Calculated properties

1. CoNi2Mn (space group R-3m, No. 166): PET-OMat-S (machine-learned potential) formation energy from the elements 0.03 eV/atom
2. CdHg2Zn2Se5 (space group I-4m2, No. 119): Stillinger-Weber (force field) bulk modulus B0 57 GPa
3. BaPtP2 (space group P2/m): DFT (PBEsol) bulk modulus B0 77 GPa
4. MgNi2In (space group P63/mmc): SevenNet-0 (machine-learned potential) C44 29.94 GPa, Poisson's ratio (Voigt–Reuss–Hill average) 0.349, isotropic aggregate VP 4.619 km/s, polycrystalline transverse sound velocity 2.226 km/s, Debye characteristic temperature from elastic data 299.8 K
5. CsAuH3 (space group I4/mmm): r²SCAN+D3(BJ) average ε∞ 4.152, n_avg (long-wavelength limit, mean over directions) 2.038, linear birefringence (e-ray index minus o-ray index) -0.114
6. BaHCl (space group P4/nmm): SCAN+rVV10 cell volume per atom 22.8 Å³/atom [experiment: volume 23.29 Å³/atom (diffraction)]
7. B2 TiAl (space group Pm-3m, No. 221): GW (G₀W₀@PBE) near-Fermi-level density of states (DOS, window half-width ≈ 0.2 eV) 1.155 states/eV per atom, mean carrier speed at the Fermi energy 2.732 10⁵ m/s
8. SrCo3Ga2 (space group P6/mmm, No. 191): PET-OMat-S (machine-learned potential) C44 65.40 GPa, Poisson's ratio (Voigt–Reuss–Hill average) 0.294, isotropic aggregate VP 4.949 km/s, polycrystalline transverse sound velocity 2.671 km/s, Debye characteristic temperature from elastic data 353.5 K
9. H3F2 (space group P1, No. 1), at p = 6 GPa: HSE06+D3(BJ) theoretical band gap 10.86 eV
10. Pb4Zn2Se3Te3 (space group Cm, No. 8): r2SCAN meta-GGA (remark: doubtful: it includes the strain energy of another functional's geometry) formation energy from the elements -0.50 eV/atom
11. NiAs-type SnCu (space group P63/mmc, No. 194), -2.4% biaxial strain parallel to (10-10): HSE03 min. optical phonon freq. at Γ (imag. as negative) 110.1 cm⁻¹
12. Ru2CuAl (space group Pmmm): DFT (PBEsol) polycrystalline transverse sound velocity 3.212 km/s, Debye characteristic temperature from elastic data 456.8 K